Computed values

## (001)-oriented fcc Pd surface, 3.9 Å thick film
LDA+SOC results
density of states N(E) averaged over approximately EF ± 0.2 eV: 1.984 states/eV per atom

## Sb2Te3 (R-3m, #166), sheet, 2-layer stack
optB88-vdW results
computed min. direct gap: 0.507 eV

## (11-20)-oriented GaInO4Zn surface (R3m, #160), 6.6 Å thick film
GGA-PBEsol results
remark: doubtful: it includes the strain energy of another functional's geometry
surface formation energy: 1.1 J/m^2

## ordered Ga0.5Al0.5N (P3m1, #156), Ge_Ga center (site 2 of 2), 1-in-8 replacement
LAK results
remark: doubtful: it includes the strain energy of another functional's geometry
ΔE_sub: 3.2 eV

## Ru (Cmcm, #63)
GGA-PBEsol results
density of states N(E) averaged over approximately EF ± 0.4 eV: 0.803 states/eV per atom
orientationally averaged unscreened plasma frequency: 8.882 eV
mean ρ0 × λ over crystal directions: 4.597 10⁻¹⁶ Ω m²
observed: Ru (P63/mmc): product of resistivity and mean free path = 5.06 10⁻¹⁶ Ω m² (film, by Fuchs' model, Fuchs-Sondheimer fit of resistivity against thickness)

## fcc Ir (Fm-3m), (001) surface, 15.3 Å film
MACE-MPA-0 (machine-learned potential) results
surface formation energy: 2.9 J/m^2

## HgZn2Se3 (Imm2)
RPBE results
V/N: 27 Å³ per atom

## (0001)-oriented hcp Co surface, 14.1 Å thick film
GGA-PBE results
average distance from each atom to its closest neighbor: 2.444 Å
vertical distance between the film's topmost and bottommost nuclei: 12.00 Å
minimum distance between any two atoms: 2.426 Å

## TiTaAl4 (Amm2)
SevenNet-l3i5 (machine-learned potential) results
Voigt–Reuss–Hill shear modulus: 35.75 GPa
polycrystalline Young's modulus (Hill): 97.85 GPa

## (010)-oriented ordered NiGe0.5Si0.5 surface (P2_1/m, #11), 8.5 Å thick film
r²SCAN results
E_vac − EF: 4.8 eV

## bcc W, neutral H_i center, supercell size: 32 atoms, reference: pure elements
GGA-PBE results
formation energy E_f: 0.9 eV

## Cl12Cs3Sn2Tl (P-4m2, #115)
GGA-PBEsol results
remark: doubtful
directionally averaged hole effective mass (harmonic mean): 1.706 m0